Compound; Symmetry; Case; Theory; Remark; Result; observed
trigonal MoCrO3; P-3; -; r2SCAN+U; -; "max. atomic moment 2.44 μ_B; magnetization 0.00 T; energy of the lowest non-ferromagnetic order relative to the ferromagnetic state -184 meV per magnetic atom"; -
tetragonal MgK6Si8; I-42m; -; HSE06; -; calculated E_gap 0.62 eV; -
Mg2Hf2VN5; C2/m; double counting: fixed, bands: pbesol, kelvin: 600; PBEsol+DMFT at 600 K with a fixed double counting; -; magnetic-ion contribution to the states at the poorer edge of the DMFT gap (0 if there is no gap or a wide band sets it) 0.00 %; -
K2LiCr3H12; Pmna; -; r²SCAN; -; "max. atomic moment 2.10 μ_B; magnetization 0.00 T; energy of the lowest non-ferromagnetic order relative to the ferromagnetic state -111.6 meV per magnetic atom"; -
Mn3Fe9O16; P21/m; -; r2SCAN+U; -; mean atomic volume 11.0 Å3/atom; -
monoclinic GeSiS; P2; -; r2SCAN+rVV10; -; "crystal density 3.42 g/cc; energy above the lowest-energy combination of other phases 148 meV per atom; cohesive energy Ec 4.21 eV per atom"; -
TlAgSn2Te2; P3m1; -; HSE06 with spin-orbit coupling; -; "difference between the direct and fundamental band gaps (HSE06+SOC) 0.09 eV; HSE06 band gap reduction due to spin-orbit coupling -0.19 eV; band gap calculated using HSE06 without spin–orbit coupling 0.00 eV"; -
monoclinic WTiK5O2F11; Cm; -; r²SCAN; -; magnetization M 0.00 μB per atom; -
Ti3TaFe2Ru6Ge4; R-3m; -; r²SCAN; -; "elastic shear modulus 106 GPa; elastic modulus 276 GPa"; -
Ba2GaF7; C2/c; no spin; r2SCAN+U; -; mean atomic volume 15.8 Å3/atom; -
monoclinic yttrium dititanate; P21; -; HSE06; -; calculated Eg (direct) 4.73 eV; -
hexagonal barium ferrite; P63mc; -; r2SCAN, an upper bound; -; "stabilisation energy of the polar phase relative to the non-polar reference 0.0 meV per atom; energy barrier for polarization reversal 0.0 meV per atom"; -
orthorhombic MnLi3N2; Ibam; -; r²SCAN; -; magnetization M 0.17 μB per atom; -
monoclinic titania; C2; -; r²SCAN; -; enthalpy of formation -3.23 eV per atom; TiO2 (phase not stated): formation enthalpy -944.7 kJ/mol (298 K)
triclinic MnSb2Se5; P1; -; r2SCAN+rVV10; -; mean atomic volume 25.7 Å3/atom; -
tetragonal sodium metaaluminate; P41212; -; r2SCAN+rVV10; -; enthalpy of formation -2.84 eV per atom; NaAlO2 (Pna21): formation enthalpy -273 kcal/mol, or -2.96 eV/atom (298 K)
orthorhombic MoB2O6; Pmn21; -; r²SCAN; -; bulk modulus K 14 GPa; -
monoclinic Ni2FeGe2; Cm; -; r²SCAN; the magnetic order is undecided; "max. atomic moment 2.50 μ_B; magnetization 0.38 T; abs((N_↑ − N_↓)/(N_↑ + N_↓)) at EF 3 %; energy of the lowest non-ferromagnetic order relative to the ferromagnetic state 0.0 meV per magnetic atom"; -
monoclinic copper disulfide; C2/m; -; a learned potential, on a structure that the potential relaxed and DFT didn't; -; "MLIP-relaxed volume (no DFT relaxation) 16.43 Å3/atom; energy of formation ΔEf from a machine-learned interatomic potential at the geometry optimized with that potential rather than DFT -0.141 eV per atom; MLP-predicted formation energy with respect to competing phases for a structure relaxed by the MLP only, without DFT 31 meV per atom"; CuS2 (P21): volume 15.46 Å³/atom (293 K, diffraction)
orthorhombic Y5C3P; Pbam; -; r²SCAN; -; enthalpy of formation -0.75 eV per atom; -
orthorhombic zinc thiogallate; Imma; -; r²SCAN; -; magnetization M 0.00 μB per atom; -
triclinic Nb7Ca9O24; P-1; -; r²SCAN; -; bulk modulus K 164 GPa; -
orthorhombic Ru2AuAgSe5; Pca21; -; r2SCAN+rVV10; -; mean atomic volume 18.7 Å3/atom; -
cubic K2Ge2Te3; P213; -; r2SCAN+rVV10; -; magnetization M 0.00 μB per atom; -
tetragonal RuFeCo2S5; I-4; -; r2SCAN+rVV10; -; "max. atomic moment 3.15 μ_B; magnetization 0.06 T; abs((N_↑ − N_↓)/(N_↑ + N_↓)) at EF 47 %"; -
CaNiSi2O6; C2/c; -; r2SCAN+U; -; "max. atomic moment 1.73 μ_B; magnetization 0.00 T; energy of the lowest non-ferromagnetic order relative to the ferromagnetic state -2 meV per magnetic atom"; -
tetragonal ZnFeMn2; P4/mmm; -; r²SCAN; -; enthalpy of formation 0.02 eV per atom; -
monoclinic Tc2CrO2F7; C2; -; r2SCAN+U; -; "elastic shear modulus 43 GPa; elastic modulus 94 GPa"; -
cubic GaCo8Mn8Ti15; F-43m; -; r²SCAN; -; bulk modulus K 199 GPa; -
orthorhombic SnGaTi; Fddd; -; r²SCAN; -; mean atomic volume 20.7 Å3/atom; -
triclinic NbBi3O5; P-1; -; r2SCAN+rVV10; -; enthalpy of formation -1.78 eV per atom; -
orthorhombic MoScSbO6; Pna21; -; r2SCAN+rVV10; -; mean atomic volume 12.7 Å3/atom; -